Calculated properties

cubic F3Sc by r²SCAN -> bulk modulus 99 GPa; vs measured: bulk modulus 60 GPa (powder, high-pressure diffraction in silicone oil)